Simulation summary

| Formula | Symmetry | System | Theory | Remark | Calculated min. direct gap [eV] | measured |
|---|---|---|---|---|---|---|
| orthorhombic magnesium germanium nitride (010) surface | Pna2$_1$ | 16.6 Å thick film | PBE+D3 | - | 2.288 | MgGeN2 (Pna21): band gap = 4.28 eV (film, optical transmittance) |
| YAlO3 | R-3c | (11-20) surface, 10.5 Å film | GGA-PBE | - | 4.118 | - |
| ordered In$_{0.5}$Ga$_{0.5}$S | P3m1 | - | HSE06@PBE | - | 1.724 | - |
| ordered Zr$_{0.5}$Ti$_{0.5}$O$_2$ (110) surface | C2/m | 11.0 Å thick film | HSE | - | 4.942 | bulk Zr0.5Ti0.5O2 (alloy, Pbcn): band gap = 3.65 eV (diffuse reflectance at room temperature) |
| r-boron nitride | - | isolated sheet, 5 ML | MS2 | - | 4.631 | BN (hexagonal (h-BN), P63/mmc): smallest direct gap = 6.45 eV (film, doped, 300 K, photocurrent excitation spectroscopy) |
| antimony sulfide | R-3m | isolated sheet, thickness 1 layer | HSEsol | - | 1.347 | bulk Sb2S3 (Pnma): smallest direct gap = 1.72 eV (single crystal, direct, optical absorption) |
| ZrSnS$_4$ | P2/m | - | r2SCAN+D3(BJ) | - | 0.984 | - |
| silicon dicarbide | P-3m1 | - | rev-vdW-DF2 | doubtful: the gap is so narrow that the bands may be crossed or inverted | 2.096 | - |
| ordered Sn$_{0.5}$Ge$_{0.5}$Se$_{0.5}$Te$_{0.5}$ (11-20) surface | R3m | 4.2 Å thick film | HSE03 | - | 1.236 | - |
| ordered Sc$_{0.5}$Al$_{0.5}$N (11-20) surface | R-3m | 9.1 Å thick film | LDA | - | 1.250 | - |
| SrCaPBr (110) surface | P4/mmm | 9.2 Å thick film | HSE | - | 1.308 | - |
| GeBrI | P3m1 | sheet, 1 layer | LDA+SOC | - | 2.335 | - |
| gallium phosphide (110) surface | - | 21.1 Å thick film | r²SCAN | - | 2.003 | bulk GaP (zincblende, F-43m): smallest direct gap = 2.78 eV (300 K) |
| ordered AlP$_{0.5}$As$_{0.5}$ (11-20) surface | R3m | 5.9 Å thick film | PBE0@PBE | - | 1.604 | - |
| SbBN$_2$ (11-20) surface | R3m | 5.8 Å thick film | GGA-PBEsol | doubtful: the cells may differ in a second way, such as a distortion that only some of them made, so their differences needn't come from the stated change | 1.913 | - |
| alpha-quartz GeO2 | P3121 | (0001) surface, 7.5 Å film | HSE | - | 4.692 | bulk GeO2 (hexagonal, quartz type, P3121): band gap = 6.6 eV |